Q: What does PBE+D4 give for a neutral Li interstitial in Ga2AlAs3 (P3m1) (36-atom cell, from the pure elements) (remark: doubtful: it includes the strain energy of another functional's geometry)?
A: The formation energy is 0.04 eV.

Q: What does r²SCAN give for Ti2Pd3 (Cmcm)?
A: The lattice constant a is 14.30 Å, the lattice constant b is 4.696 Å and the lattice constant c is 4.604 Å.
As measured, it has a = 14.33, b = 4.64, c = 4.61 Å (diffraction, on the paper's own axes).

Q: What does GGA-PBEsol give for a neutral copper antisite on the gallium site in 2H-CuGaO2 (32-atom cell)?
A: The mean outward shift of the defect site's first shell of neighbours is 0.034 Å and the largest shift of a host atom is 0.048 Å.

Task: estimate the PBE+D3(BJ) result for an ultrathin sheet of InSbTe3 (R3m) (3 layers) (remark: doubtful).
Answer: work function 4.47 eV

Q: What does HSEsol give for an ordered Sc0.5Al0.5N(110) slab (P4/mmm) (4.3 Å film)?
A: The calculated band gap is 2.10 eV.

Task: estimate the GGA-PBE result for the neutral niobium vacancy in TaNb2N3 (P-6m2) (24-atom cell).
Answer: density of states within about 0.4 eV of the Fermi level 0.304 states/eV per atom

Q: What does GGA-PBE give for the neutral germanium vacancy (6-fold site) in SnGeSiN4 (Cm) (28-atom cell)?
A: The mean outward shift of the defect site's first shell of neighbours is 0.096 Å and the largest shift of a host atom is 0.248 Å.

Task: estimate the GGA-PBEsol result for a SnGeSi(100) slab (Ima2) (8.2 Å film, hydrogen-capped).
Answer: electron affinity 3.61 eV

Task: estimate the LDA result for Co4HfZrGe4 (Cmmm).
Answer: density of states within about 0.4 eV of the Fermi level 0.682 states/eV per atom

Q: What does GGA-PBEsol give for a neutral As-on-Se antisite (site 1 of 2) in a sheet of As2Se3 (30-atom cell)?
A: The net spin moment of the cell is 1 μB and the largest spin moment on one atom is 0.227 μB.

Task: estimate the GGA-PBEsol result for ordered Ge0.25Si0.75 (Cm).
Answer: calculated band gap 0.42 eV

Task: estimate the LDA result for an ultrathin sheet of orthorhombic GeSe (2 layers).
Answer: calculated smallest direct gap 0.940 eV
In the lab, GeSe (Pnma) shows a smallest direct gap of 1.52 eV (nanostructure, 4 layers, diffuse reflectance).